First-principles data

PET-OMat-S (machine-learned potential) run on Pt3Hg3ZnSn in Pmm2 (remark: without LO-TO splitting) finished: highest-frequency Γ mode without LO–TO splitting = 183 cm⁻¹
r²SCAN+D3(BJ) run on HgZnSe2 in P-3m1 finished: theoretical electronic band gap = 0.72 eV
Tersoff (force field) run on ordered Ge0.25Si0.75 in R3m, -3% equibiaxial strain in (0001) finished: cell volume per atom = 19.7 Å^3/atom
DFT (PBEsol) run on wurtzite BeO in P63mc (remark: without LO-TO splitting) finished: highest-frequency Γ mode without LO–TO splitting = 871 cm⁻¹; vs lab value: highest zone-centre phonon 1097 cm⁻¹ (bromellite, Raman)
DFT (PBEsol) run on Si4C in C2/m, at p = 9 GPa finished: cell volume per atom = 14.9 Å^3/atom
MACE-MPA-0 (machine-learned potential) run on ordered RbCl0.5I0.5 in R-3m finished: E_f = -1.83 eV/atom
RPBE run on SrHfO3 (strontium hafnate) in R3m finished: theoretical minimum vertical band gap = 4.145 eV; vs lab value: SrHfO3 (Pnma): band gap 6.1 eV (film, spectroscopic ellipsometry)
r2SCAN meta-GGA run on HfSi2 (hafnium disilicide) in Fddd finished: cell volume per atom = 16.0 Å^3/atom; vs lab value: HfSi2 (Cmcm): volume 16.23 Å³/atom (diffraction)
MEAM (force field) run on CoCu in P3m1, +1.5% equibiaxial strain in (0001) finished: E_strained − E_unstrained = 4.644 meV/atom, mean in-plane stress (negative in compression) = 4.152 GPa
DFT (PBEsol) run on Hf2ZrNbO8 in Pmm2 finished: cell volume per atom = 10.8 Å^3/atom
DFT (PBE) run on ordered Hf0.5Ti0.5Si in Pmc21, -1% uniaxial strain parallel to [010] finished: density of states N(E) averaged over approximately E_F ± 0.2 eV = 0.262 states/eV per atom
DFT-LDA run on LaAgO2 in R-3m, +1% uniaxial strain parallel to [0001] finished: cell volume per atom = 18.8 Å^3/atom
HSE06@PBE run on KAgI2 (potassium diiodoargentate) in P-3m1 finished: theoretical electronic band gap = 3.31 eV
DFT (PBE) run on MgZnIn4O8 in F-43m, -3% (001) biaxial strain, out-of-plane dimension fixed (remark: doubtful) finished: reciprocal of the direction-averaged inverse hole effective mass = 2.566 m_e
LAK run on Sc3Co2Ge3 in Cmcm, +2% equibiaxial strain in (001) finished: density of states N(E) averaged over approximately E_F ± 0.4 eV = 0.596 states/eV per atom
HSE06 hybrid DFT run on ordered GaSb0.25As0.75 in P-43m finished: theoretical electronic band gap = 0.83 eV; vs lab value: GaSb0.25As0.75 (alloy, F-43m): band gap 1.08 eV (film, 300 K, photoemission)